Calculated properties

BLYP gives L10 CoPt (space group P4/mmm, No. 123) a computed band gap of 0.00 eV. In the lab, CoPt (phase not stated) shows a band gap of 0 eV (metallic, no gap). HSE06 gives RbMoSeO6 (space group P312) (+3% uniaxial strain along [11-20], other dimensions held) a computed band gap of 0.00 eV. HSE06 predicts that Sc4Nb3Se (space group Cmmm, No. 65) has a computed band gap of 0.00 eV. HSE06 gives Sr4Mg4SiGe3 (space group Pm, No. 6) a computed band gap of 0.37 eV. LDA (VWN) predicts that B20 NiSi (space group P213) (-2% biaxial strain in the (001) plane) has a computed band gap of 0.00 eV. In experiments on unstrained NiSi (Pnma), the band gap is 0 eV (metallic, no gap). WC gives high-temperature barium metagermanate a computed band gap of 3.69 eV. r2SCAN gives ZnCuTeF (space group P4/nmm, No. 129) a computed band gap of 0.00 eV. HSE06 predicts that silicon(IV) selenide (space group I-42d, No. 122) has a computed band gap of 3.48 eV. When SiSe2 (phase not stated) is measured, the band gap is 2.4 eV. GW (G0W0@PBEsol) predicts that In3GaAl2N6 (space group P3m1, No. 156) has a computed band gap of 1.42 eV. PBEsol predicts that NaFeO6Br (space group P312, No. 149) (same cell size and shape as NaFeO6I) (remark: doubtful: the gap is so narrow that the bands may be crossed or inverted) has a computed band gap of 0.04 eV. revM11 gives Cs2Se (space group Fm-3m) a computed band gap of 5.69 eV. evGW0@PBEsol predicts that Cs5AuO2Se (space group P4/mmm, No. 123) (same cell size and shape as Cs5AuO2Te) has a computed band gap of 2.48 eV. DD-r2SCANH gives Cd3HgS2Se2 (space group R3m, No. 160) a computed band gap of 1.20 eV. r2SCAN+rVV10 predicts that Cd2Be3S2Te3 (space group R3m, No. 160) has a computed band gap of 0.53 eV. HSE06 predicts that gallium orthoniobate (space group C2/m, No. 12) ((001) biaxial strain, ε = -0.75%) has a computed band gap of 5.14 eV. HSE06 predicts that In2Ga2AlAs5 (space group I-4m2, No. 119) has a computed band gap of 1.06 eV. DD-RSH-CAM gives Mg2HfTiN4 (space group P2/m) a computed band gap of 1.87 eV. HSE06 predicts that ZrTi2TaN4 (space group R3m, No. 160) has a computed band gap of 0.00 eV. HSE12 predicts that TiPdZn2 (space group F-43m, No. 216) has a computed band gap of 0.00 eV. HISS gives KRb2TlCl6 (space group R-3) a computed band gap of 4.48 eV. LAK gives full-Heusler MnCo2Ge (+0.8% strain applied along the [111] axis) a computed band gap of 0.00 eV. Experiment gives unstrained MnCo2Ge (L21 Heusler, Fm-3m) a band gap of 0 eV (metallic, no gap). MN12-SX gives rhombohedral germanium monotelluride a computed band gap of 1.36 eV. When it is measured, the optical gap is 0.8 eV (crystalline, approximate absorption edge, probably Burstein-shifted above the true gap). HSE06 gives MgMn3AuSn (space group R3m, No. 160) (remark: not the ground state; doubtful) a computed band gap of 0.00 eV. HSE06 predicts that In3P2As (space group Imm2, No. 44) has a computed band gap of 1.00 eV.